When Sc4Sb3Se (Pmm2) is calculated with r2SCAN, the heat of formation is -1.30 eV/atom.
When Mg2HgN2 (C2/m) is calculated with PBEsol, the polycrystalline shear modulus in the Voigt-Reuss-Hill approximation is 32.46 GPa, the VRH Young's modulus is 85.16 GPa, the isotropic Poisson ratio (VRH) is 0.312, the polycrystalline longitudinal elastic wave velocity vl is 4.351 km/s and the aggregate shear-wave velocity VS is 2.276 km/s.
We ran HISS+SOC on Ga5N2PAs2 (Cm) and found that its electron band mass is 0.13 m_0.
When geikielite (MgTiO3) (R-3) (+3% biaxial strain in the (11-20) plane) is calculated with PET-OMat-S+D3(BJ) (machine-learned potential), the average volume per atom is 10.7 A^3/atom. In experiments on unstrained MgTiO3 (R-3), the volume is 10.25 Å³/atom (diffraction).
We ran r2SCAN on SrAl2C2 (P-3m1) and found that its harmonic mean of the directional hole effective masses is 0.458 m_0, its polycrystalline shear modulus in the Voigt-Reuss-Hill approximation is 108.4 GPa, its VRH Young's modulus is 251.1 GPa, its elastic constant C11 is 275.6 GPa and its elastic constant C12 is 45.62 GPa.
We ran r2SCAN on Mg5Ni (P4/mmm) and found that its average volume per atom is 19.4 A^3/atom.
We ran r2SCAN on MnCo2Al3 (Cmmm) (remark: not the ground state) and found that its ρ_calc is 5.738 g/cm3, its mean nearest-neighbour (NN) spacing is 2.474 angstrom, its unit-cell edge length a is 4.131 angstrom, its b is 12.40 angstrom, its c is 2.867 angstrom and its average distance from the Co site to its 12 nearest neighbors is 2.620 angstrom.
We ran rVV10 on graphite (carbon) (P63/mmc) and found that its average volume per atom is 8.9 A^3/atom. Measurements on it find a volume of 8.82 Å³/atom (diffraction).
When CuAgCdGeTe4 (I-4) is calculated with PET-OMAD-S (machine-learned potential), the average volume per atom is 29.7 A^3/atom.
We ran BLYP on ferroelectric LiNbO3 (R3c) (-2% biaxial strain in the (0001) plane) and found that its strain energy per atom is 6.130 meV/atom and its average in-plane normal stress (+ tensile, − compressive) is -4.361 GPa.
We ran PET-MAD-S 1.6 (machine-learned potential) on SrAgGaN (P4/nmm) and found that its bulk modulus is 71 GPa.
We ran r2SCAN+rVV10 on ordered In0.5Ga0.5S0.5Se0.5 (P3m1) (+1.5% biaxial strain parallel to (0001)) and found that its calculated min. direct gap is 0.703 eV.